Formula	Symmetry	Functional	Remark	Result	experiment
TbB2	P6/mmm	PBE0	-	cell parameter a 3.298 Å; unit-cell edge length c 3.883 Å	a = 3.28, c = 3.86 Å (hexagonal)
ordered GaSn0.5Ge0.5S3	Fdd2	PBE+D3	D3 may have made this false; it relaxed far from the starting structure	cell parameter a 7.227 Å; lattice parameter b 45.151 Å; unit-cell edge length c 11.559 Å	a = 7.229, b = 45.366, c = 11.607 Å (298 K, diffraction, on the paper's own axes)
NbMn2	P63/mmc	r²SCAN	-	cell parameter a 5.033 Å; unit-cell edge length c 8.052 Å	a = 4.87, c = 7.96 Å (MgZn2 type (C14))
SrMgF4 (strontium magnesium fluoride)	P2_1	AM05	-	cell parameter a 7.596 Å; lattice parameter b 16.930 Å; unit-cell edge length c 7.823 Å; lattice parameter β 104.84 deg	-
KSi2P3	C2/c	PBE+D3	-	cell parameter a 10.076 Å; lattice parameter b 10.075 Å; unit-cell edge length c 20.944 Å; lattice parameter β 96.91 deg	-
Zn3P2S8	P-4n2	LDA	-	cell parameter a 7.583 Å; unit-cell edge length c 8.996 Å	a = 7.823, c = 9.053 Å (diffraction)
TiRh	P4/mmm	vdW-DF3-opt2	-	cell parameter a 2.938 Å; unit-cell edge length c 3.392 Å	a = 2.951, c = 3.354 Å (diffraction)
D024 ZrPd3	P6_3/mmc	vdW-DF3-opt2	-	cell parameter a 5.639 Å; unit-cell edge length c 9.268 Å	a = 5.612, c = 9.235 Å